Calculated properties

Crystal & Space group & System & Method & Remark & Result & experiment \\
\hline
ordered In$_{0.2}$Ga$_{0.8}$As & I$\bar{4}$m2 & - & SevenNet-l3i5 (machine-learned potential) & - & formation energy per atom -0.32 eV/atom & - \\
hcp hafnium & - & -0.75% equibiaxial strain in (10$\bar{1}$0) & PBEsol & - & atomic volume 21.3 A^3/atom & unstrained Hf (P63/mmc): volume = 22.38 Å³/atom (diffraction) \\
spinel cadmium chromium selenide & Fd$\bar{3}$m & +2% uniaxial deformation along [111] & PBE & - & largest atomic spin magnetic moment 3.019 μ_B; strain energy per atom 2.326 meV atom⁻¹; applied uniaxial stress (σ > 0 for tension) 1.691 GPa & - \\
BaHf2O6Sr & Fm-3m, no. 225 & - & PW91 & - & atomic volume 14.5 A^3/atom & - \\
PdPb2 & I4/mcm & +1% biaxial strain in the (001) plane, other dimensions held & LDA & - & electronic density of states near the Fermi level (within about 0.2 eV) 0.511 states/eV per atom & - \\
In$_4$Al$_3$GaSe$_{12}$ & R3 & - & PBEsol & doubtful: it includes the strain energy of another functional's geometry & formation energy per atom -0.56 eV/atom & - \\
Si5Ge3 & P-43m & - & PBE & - & cell parameter a 5.565 Å; density ρ 3.451 g/cc; average distance from each atom to its closest neighbor 2.396 Å; minimum first-shell distance around Ge 2.420 Å; longest Ge bond length in the first coordination shell 2.420 Å & - \\
ordered In$_{0.5}$Al$_{0.5}$P & P3m1 & - & PBEsol & - & hole conductivity effective mass (directional harmonic mean) 0.298 m_e & - \\
chromite (FeCr$_2$O$_4$) & - & ε$_{biax}$ = +2% in the (001) plane, all other strains zero & r2SCAN+rVV10 & - & net magnetization 0.29 Bohr magnetons per atom & unstrained FeCr2O4 (spinel, Fd-3m): saturation moment per atom = 0.12 μB (4.2 K, at 10 kOe) \\
Mg$_2$ZnO$_3$ & I4/mmm & -1.6% uniaxial deformation along [100] & LDA & - & theoretical E$_g$ 2.37 eV & - \\
rock salt yttrium monoselenide & - & under 1.5 GPa & PBE & - & electronic density of states near the Fermi level (within about 0.2 eV) 0.507 states/eV per atom; average Fermi velocity 8.306 10⁵ m/s & - \\
w-boron arsenide & - & -1.2% equibiaxial strain in (0001) & HSE06@PBE & - & theoretical E$_g$ 1.82 eV & unstrained BAs (zincblende, F-43m): band gap = 1.82 eV \\
CoPtNi$_2$ & P2/m & - & PBEsol & - & electronic density of states near the Fermi level (within about 0.2 eV) 1.319 states/eV per atom; average Fermi velocity 2.569 10⁵ m/s; electron spin polarization in an energy window around E$_F$ -68.81 %; largest atomic spin magnetic moment 1.706 μ_B; orientationally averaged unscreened plasma frequency 5.945 eV; direction-averaged ρλ 5.837 10⁻¹⁶ Ω m² & - \\
TaSe$_2$ (tantalum diselenide) & Pa$\bar{3}$ & - & PBE+D3(BJ) & - & atomic volume 21.1 A^3/atom & TaSe2 (P63/mmc): volume = 21.58 Å³/atom (diffraction) \\
HfTiV$_2$O$_8$ & P2 & - & PW91 & - & net magnetization 0.17 Bohr magnetons per atom & - \\
MgSn3O4 & Cm & - & LAK & - & theoretical E$_g$ 1.62 eV & - \\
Ru$_3$Co$_2$Ni & P$\bar{3}$m1 & - & PBE & - & formation energy per atom 0.29 eV/atom & - \\
KBiO2 & P63/mmc & - & SevenNet-l3i5 (machine-learned potential) & - & lowest ω$_{opt}$(Γ) (< 0 if imaginary) -165.5 cm⁻¹ & - \\
WMnCo2P2 & Pmn21 & +1% biaxial strain in the (100) plane & PBEsol & - & cell parameter a 3.498 Å; b 5.857 Å; c-axis length 6.731 Å; density ρ 10.08 g/cc; average distance from each atom to its closest neighbor 2.277 Å; minimum first-shell distance around Co 2.190 Å & - \\
BiSb & Pm-3m & - & r2SCAN & - & atomic volume 29.3 A^3/atom & - \\
ordered RuGe$_{0.75}$Si$_{0.25}$ & R3 & -1% equibiaxial strain in (0001) & r2SCAN & - & cell parameter a 6.780 Å; c-axis length 8.327 Å; density ρ 9.772 g/cc; average distance from each atom to its closest neighbor 2.427 Å; minimum first-shell distance around Ru 2.418 Å; longest Ru bond length in the first coordination shell 2.972 Å & - \\
PbZrO$_3$ (lead zirconium oxide) & P4mm & at the lattice parameters of PbTiO$_3$ & rev-vdW-DF2 & - & conduction-band effective mass 0.30 m_e & - \\
AgCuNiSn & R3m & under 20 GPa & r2SCAN & - & atomic volume 13.4 A^3/atom & - \\
CoCu & P$\bar{6}$m2 & -1.6% equibiaxial strain in (10$\bar{1}$0) & PBE & - & c-axis length 4.195 Å; density ρ 9.027 g/cc; average distance from each atom to its closest neighbor 2.454 Å; minimum first-shell distance around Cu 2.454 Å; longest Cu bond length in the first coordination shell 2.547 Å; relative change in the (10$\bar{1}$0) interplanar spacing 1.338 % & - \\